Calculated properties

[PBE0] KCu₃S₂ in No. 12: volume = 18 Å³/atom; vs measured: volume = 18.23 Å³/atom (diffraction)
[DFT (PBE)] Ba₅In₄Te₄S₇ in No. 44: volume = 33 Å³/atom; vs measured: volume = 31.43 Å³/atom (293 K, diffraction)
[DFT (PBE)] VMoO5 in P4/n: volume = 15 Å³/atom; vs measured: volume = 13.30 Å³/atom (diffraction)
[DFT (PBEsol)] RbSb in P212121: volume = 42 Å³/atom; vs measured: volume = 42.17 Å³/atom (diffraction)